tetragonal Cs₂ICl (P4/mmm, tetragonal); LDA; bulk modulus 19 GPa
CrB-type calcium monosilicide, (001) biaxial strain, ε = -0.8%; GGA-PBEsol; density of states within about 0.2 eV of the Fermi level 0.456 states/eV per atom; mean Fermi velocity 3.728 10⁵ m/s; Drude plasma energy (mean over directions) 2.971 eV; resistivity times mean free path, ρλ (mean over directions) 25.07 10⁻¹⁶ Ω m²; energy relative to the unstrained cell 1.100 meV/atom; mean in-plane stress, positive in tension -0.976 GPa
cubic Ga₃AlP₄ (P-43m, cubic); PET-OMat-S (machine-learned potential); mean lattice thermal conductivity at 300 K 49.80 W/(m K); mean lattice thermal conductivity at 300 K with a single isotope of each element 51.29 W/(m K)
MgCu2Ge (Fm-3m); LDA; volume 13.5 Å³ per atom
gallium arsenide (GaAs); PBE+D3 (remark: doubtful: the gap is so narrow that the bands may be inverted); electron effective mass 0.02 electron masses; vs expt.: electron mass = 0.067 m_e (bulk)
rhombohedral dibarium nitride (Ba₂N) (R-3m, rhombohedral); optB88-vdW (remark: without LO-TO splitting); highest zone-center phonon 316 cm⁻¹
zinc blende boron nitride, uniaxial strain ε = +1.5% along [110]; GGA-PBEsol (remark: without LO-TO splitting); highest zone-center phonon 1050 cm⁻¹; vs expt.: unstrained BN (F-43m): highest zone-centre phonon = 1054 cm⁻¹
fergusonite lanthanum niobate, P = 8 GPa; PET-OMAD-S (machine-learned potential); volume 13.0 Å³ per atom; vs expt.: LaNbO4 (C2/c) at ambient pressure: volume = 13.85 Å³/atom (diffraction)
cubic perovskite Rh₃ScB; LDA; density of states within about 0.2 eV of the Fermi level 0.611 states/eV per atom
hawleyite (cadmium sulfide); WC; electron effective mass 0.11 electron masses; vs expt.: CdS (wurtzite, P63mc): electron mass = 0.21 m_e (300 K)
platinum (Pt), (001) biaxial strain, ε = -1.2%; GGA-PBEsol; density 21.72 g/cm³; mean distance to the nearest neighbour 2.737 Å; shortest distance from Pt to its first shell of neighbours 2.737 Å; longest distance from Pt to its first shell of neighbours 2.777 Å; strain normal to the (001) plane 1.630 %; vs expt.: unstrained Pt (fc cubic, Fm-3m): density = 21.5 g/cm³ (293 K)
zinc blende boron phosphide (F-43m, cubic); r²SCAN; energy relative to the wurtzite structure -13.84 meV/atom